First-principles data

## RuCoNiAl3 (P4mm), +2% isotropic strain within the (110) plane
HSE06 hybrid DFT results
calculated bandgap: 0.0 eV

## AlBPSb (P3m1), +1% isotropic strain within the (0001) plane
DFT-LDA results
calculated bandgap: 0.8 eV

## Cd3STe2 (Imm2)
DD-RSH-CAM results
calculated bandgap: 1.6 eV

## CuBS2 (P2_1)
DFT-LDA results
calculated bandgap: 0.8 eV
measured: CuBS2 (I-42d): band gap = 3.61 eV (powder, UV-Vis diffuse reflectance)

## chalcopyrite CuAlSe2, (100) in-plane biaxial strain of +2%, no out-of-plane cell relaxation
r²SCAN+D3(BJ) results
calculated bandgap: 1.3 eV
measured: unstrained CuAlSe2 (chalcopyrite, I-42d): band gap = 2.65 eV (110 K)

## HfWTi2C4 (R3m)
r2SCAN meta-GGA results
calculated bandgap: 0.0 eV

## Ag2CdSiSe4 (I-42m), under uniaxial strain of +1% in the [001] direction
HSE06 hybrid DFT results
calculated bandgap: 1.3 eV

## Ge2NiF6 (P-3)
rVV10 results
calculated bandgap: 1.5 eV